Computed values

* Zr10MnSb5 (I422): r²SCAN cell volume per atom 22 Å³/atom
* GeO<sub>2</sub> (Pbca): r2SCAN+rVV10 electron band mass 0.27 m0
* Au<sub>3</sub>InO<sub>6</sub> (C2/m): r²SCAN computed bandgap energy 0.4 eV
* (0001)-oriented AlB<sub>8</sub>Ti<sub>5</sub> surface (P6<sub>3</sub>/mmc): r²SCAN E<sub>surf</sub> 2.2 J m-2
* Y4NiTe3 (P2/c), (121) surface: RPBE DFT (RPBE) adsorption energy for H* -0.86 eV, DFT (RPBE) adsorption energy for N* -1.89 eV, hydrogen adsorption energy minus nitrogen adsorption energy calculated with the RPBE functional 1.03 eV
* CuAs2O4 (P42/mbc): r2SCAN+U+rVV10, at 300 K with vibrations V(300 K) from r2SCAN+U including phonons 14.58 Å³/atom; vs expt.: volume = 14.69 Å³/atom (diffraction)
* (101)-oriented LaSn surface (Cmcm): r²SCAN WF 3.4 eV
* LaNiSi2 (Cmcm), (100) surface, no spin: r²SCAN E<sub>surf</sub> 1.5 J m-2
* Ca<sub>3</sub>MgS<sub>4</sub> (Pm-3m): r2SCAN+rVV10 computed bandgap energy 2.6 eV
* Ir<sub>2</sub>ReTa (Pmm2): r²SCAN E<sub>f</sub> -0.5 eV per atom
* Ba<sub>4</sub>Hf<sub>2</sub>Nb<sub>4</sub>O<sub>13</sub> (I4/mmm): r²SCAN density 7.37 g/cm^3, energy above the convex hull of competing phases 34 meV atom⁻¹, E<sub>coh</sub> 6.74 eV per atom, N(E<sub>F</sub>) 0.11 per eV per atom
* Ge: r²SCAN density 5.28 g/cm^3, energy above the convex hull of competing phases 1 meV atom⁻¹, E<sub>coh</sub> 3.88 eV per atom; vs expt.: density = 5.323 g/cm³ (diamond cubic, 293 K), cohesive energy = 374.5 kJ/mol (heat of sublimation)
* Ca<sub>6</sub>O<sub>13</sub>Te<sub>2</sub> (P1): derived from HSE06, and from the study of self-trapping (r2SCAN, with the carrier's self-interaction removed) computed band gap minus the self-trapped hole level depth 1.97 eV
* Tc<sub>4</sub>Zr<sub>5</sub> (I-43m): r²SCAN cell volume per atom 18 Å³/atom
* S<sub>8</sub>Ti<sub>5</sub> (C2/m): r²SCAN (remark: the magnetic order is undecided) largest atomic magnetic moment 0.20 μB, μ<sub>0M</sub> 0.00 T, magnitude of the spin polarisation P at the Fermi energy 0.00 %, magnetic energy difference ΔE = E<sub>other</sub> − E<sub>FM</sub> (lowest-energy other order) -2 meV per magnetic atom
* CoS<sub>2</sub>Zn (I-42d): r2SCAN+rVV10 magnetic moment per atom 0.0 μB/atom